HfPdPb (F4̄3m, cubic) / HSE / calculated band gap 0.43 eV
PbSn₅Te₆ (C2/m, monoclinic) / r²SCAN (remark: doubtful: the gap is so narrow that the bands may be inverted) / electron effective mass 0.12 mₑ
BTO (Pm3̄m, cubic), external pressure of 12 GPa / r²SCAN / mean atomic volume 12.1 A^3/atom; vs expt.: BaTiO3 (Pm-3m) at ambient pressure: volume 13.61 Å³/atom (diffraction)
Pd₉CoSn₂ (P4/mmm, tetragonal) / r²SCAN / E_form -0.30 eV/atom
Sr₂Se₃ (P1̄, triclinic) / rMS-RPBEl / electron effective mass 0.36 mₑ
ilmenite-type lithium niobate (R3̄, rhombohedral), uniaxial [11̄00] strain of +1.5% / PBEsol+DMFT / maximum PM-phase persistent d-shell moment 0.000 μ_B / largest unscreened (instantaneous) d-shell local moment 1.365 μ_B
CrB-type scandium monosilicide, external pressure of 4 GPa / HSE / N(E) within ~0.2 eV of E_F 0.368 states/eV per atom / mean Fermi velocity ⟨v_F⟩ 6.274 10⁵ m/s
C₉H₆FNO₃S (P1̄, triclinic) / HSE06+D3 (remark: doubtful) / directional harmonic mean hole mass ⟨1/m_h*⟩⁻¹ 3.784 mₑ